Q: What does rev-vdW-DF2 give for Zn2GeO4 (R-3)?
A: The theoretical minimum vertical gap between the valence and conduction bands is 2.00 eV.
In the lab, it shows a band gap of 4.68 eV.

Task: estimate the HSE06 result for Rb2Cu2TiS4 (P42/mcm).
Answer: theoretical E$_{g}$ 2.6 eV
As measured, Rb2Cu2TiS4 (P42/mcm) has an optical gap of 2.19 eV (at an unstated temperature, from optical measurements).

Task: estimate the r²SCAN result for cubic perovskite GeO$_{3}$Sr (on the r2SCAN+D4 structure).
Answer: ε$_{∞}$ 4.25

Q: What does r2SCANh give for triclinic Ag$_{2}$KS$_{3}$Sb (P$\bar{1}$, triclinic) (on the r2SCAN structure)?
A: The theoretical E$_{g}$ is 2.6 eV.

Q: What does rVV10 give for NaCl-type BrRb?
A: The TO phonon wavenumber at the Brillouin zone centre is 95.9 1/cm.
As measured, BrRb (Fm-3m) has a zone-centre TO phonon of 88 cm⁻¹ (infrared reflectivity oscillator fit).

Q: What does vdW-DF3-opt2 give for ferroelectric P$_{2}$S$_{6}$Sn$_{2}$?
A: The lattice parameter a is 6.561 Å, the lattice parameter b is 7.439 Å, the c-axis lattice parameter is 11.240 Å and the unit cell parameter beta is 124.24 deg.
As measured, it has a = 6.523 Å (293 K, X-ray powder diffraction, on the paper's own axes).

Q: What does vdW-DF2 give for B2 AgMg?
A: The formation enthalpy is -0.3 eV atom⁻¹.
Measurements on AgMg (Pm-3m) find a formation enthalpy of -36.9 kJ/mol (at 273 K, by solution calorimetry).

Q: What does r²SCAN give for hexagonal BIn$_{2}$O$_{12}$P$_{3}$ (P6$_{3}$/m, hexagonal)?
A: The atomization energy per atom is 5.36 eV atom⁻¹.

Q: What does revPBE+D3 give for Heusler Co$_{2}$GeMn?
A: The formation enthalpy is -0.3 eV atom⁻¹.
As measured, Co2GeMn (Fm-3m) has a formation enthalpy of -127 kJ/mol (give or take 0.031, at 298 K, by direct synthesis calorimetry).

Q: What does LDA give for orthorhombic Cl$_{4}$Cs$_{2}$Hg (Pnma, orthorhombic)?
A: The cell volume per atom is 32 A^3/atom.
As measured, Cl4Cs2Hg (Pnma) has a volume of 35.76 Å³/atom (295 K, diffraction).

Q: What does PBE+D3 give for ilmenite-type MgO$_{3}$Ti?
A: The formation enthalpy is -3.0 eV atom⁻¹.
Measurements on it find a formation enthalpy of -1572.6 kJ/mol (geikielite, 298.15 K).

Task: estimate the MS2 result for rutile-type F$_{2}$Zn.
Answer: elastic stiffness c33 204 GPa, elastic stiffness c44 34.8 GPa and elastic stiffness c66 79.8 GPa
As measured, it has a C33 of 192.2 GPa, a C44 of 39.5 GPa and a C66 of 80.7 GPa.

Task: estimate the PBE result for zircon-type O$_{4}$PTm.
Answer: bulk modulus B$_{0}$ 142 GPa
When O4PTm (I41/amd) is measured, the bulk modulus is 144 GPa (zircon, 300 K, high-pressure XRD).

Task: estimate the PBEsol result for orthorhombic CrO$_{3}$Sm (remark: in its own antiferromagnetic order; 4f moments left out).
Answer: net magnetization 0.0 μB/atom

Q: What does r2SCAN+D3 give for K2EuGeSe5 (P21/c)?
A: The theoretical minimum vertical gap between the valence and conduction bands is 0.30 eV.
As measured, it has a band gap of 1.84 eV (monoclinic).

Q: What does r2SCAN+D4 give for monoclinic O$_{13}$V$_{6}$ (C2/m, monoclinic)?
A: The lattice parameter a is 11.845 Å, the lattice parameter b is 3.649 Å, the c-axis lattice parameter is 10.105 Å and the unit cell parameter beta is 100.75 deg.
In experiments on it, a = 11.922, b = 3.68, c = 10.138 Å (on the paper's own axes).

Task: estimate the LDA result for V4O7 (P-1).
Answer: local spin moment on V 0.33 μ_B

Q: What does revTPSS give for fluorite CdF$_{2}$ (Fm$\bar{3}$m, cubic)?
A: The speed of sound for longitudinal waves is 4.81 km/s, the S-wave velocity V$_{S}$ is 2.26 km/s and the Θ$_{D}$ is 314 K.
In the lab, it shows a longitudinal speed of sound of 4.829 km/s (fluorite, 295 K, Hill average of single-crystal constants, ultrasonic pulse), a transverse speed of sound of 2.274 km/s (fluorite, 295 K, Hill average of single-crystal constants, ultrasonic pulse) and a Debye temperature of 328 K.

Task: estimate the PBE result for La5Si3 (I4/mcm).
Answer: formation enthalpy -0.6 eV atom⁻¹

Task: estimate the rVV10 result for monoclinic Ba$_{2}$CuO$_{6}$Te (C2/m, monoclinic).
Answer: formation enthalpy -1.9 eV atom⁻¹

Task: estimate the PBEsol result for orthorhombic CCsNS (Pnma, orthorhombic).
Answer: shear modulus (isotropic average) 4.07 GPa, polycrystalline Young's modulus E 11.0 GPa, Poisson's ratio (polycrystalline average) 0.356, elastic stiffness c11 18.4 GPa, elastic stiffness c12 6.5 GPa and elastic stiffness c13 14.3 GPa

Q: What does r²SCAN give for B1 PbSe?
A: The lattice parameter a is 6.175 Å.
Measurements on it find a = 6.124 Å (halite, 298 K).

Q: What does r2SCAN+rVV10 give for orthorhombic PdSe$_{2}$ (remark: without LO-TO splitting)?
A: The highest-frequency Γ mode without LO–TO splitting is 267 1/cm.
As measured, PdSe2 (Pbca) has a highest zone-centre phonon of 271.5 cm⁻¹ (orthorhombic puckered pentagonal layered, 300 K, Raman).

Q: What does PBE+D3 give for stibnite S$_{3}$Sb$_{2}$?
A: The formation enthalpy is -0.3 eV atom⁻¹.
Experimentally, it has a formation enthalpy of -36 kcal/mol (298 K).

Task: estimate the vdW-DF-cx result for hauerite (MnS$_{2}$).
Answer: shear modulus (isotropic average) 108 GPa, polycrystalline Young's modulus E 263 GPa, Poisson's ratio (polycrystalline average) 0.218, elastic stiffness c11 374 GPa, elastic stiffness c12 45.8 GPa and elastic stiffness c13 45.8 GPa

Q: What does r²SCAN give for Tl2TeBr6 (P4/mnc)?
A: The formation enthalpy is -0.7 eV atom⁻¹.

Q: What does revPBE+D3 give for X2 phase O$_{5}$SiY$_{2}$?
A: The cell volume per atom is 13 A^3/atom.
As measured, it has a volume of 13.83 Å³/atom (diffraction).

Task: estimate the r2SCAN+D4 result for tetragonal BrLaO (P4/nmm, tetragonal).
Answer: theoretical minimum vertical gap between the valence and conduction bands 4.25 eV
In experiments on it, the optical gap is 5.35 eV (powder, diffuse reflectance edge).

Q: What does optB88-vdW, Reuss's bound, as under hydrostatic pressure give for monoclinic CsH$_{2}$O$_{4}$P (P2$_{1}$/m, monoclinic)?
A: The bulk modulus B$_{0}$ is 24 GPa.

Q: What does SCAN give for cubic GeLi$_{2}$Zn (F$\bar{4}$3m, cubic)?
A: The formation enthalpy is -0.4 eV atom⁻¹.

Task: estimate the r2SCAN+D3 result for α-Cr.
Answer: shear modulus (isotropic average) 128 GPa, polycrystalline Young's modulus E 279 GPa, Poisson's ratio (polycrystalline average) 0.0900, elastic stiffness c11 324 GPa, elastic stiffness c12 8.0 GPa and elastic stiffness c13 8.0 GPa
Experiment gives Cr (Im-3m) a shear modulus of 115 GPa (bcc, polycrystal), a Young's modulus of 268 GPa, a Poisson's ratio of 0.21 (293 K), a C11 of 346 GPa (single crystal) and a C12 of 68 GPa (bcc, single crystal, 300 K, adiabatic).

Q: What does optB86b-vdW give for CuAs2O4 (P42/mbc) (remark: without LO-TO splitting)?
A: The highest-frequency Γ mode without LO–TO splitting is 734 1/cm.
Experiment gives it a highest zone-centre phonon of 806.4 cm⁻¹ (tetragonal trippkeite (schafarzikite type), 295 K, Raman spectroscopy).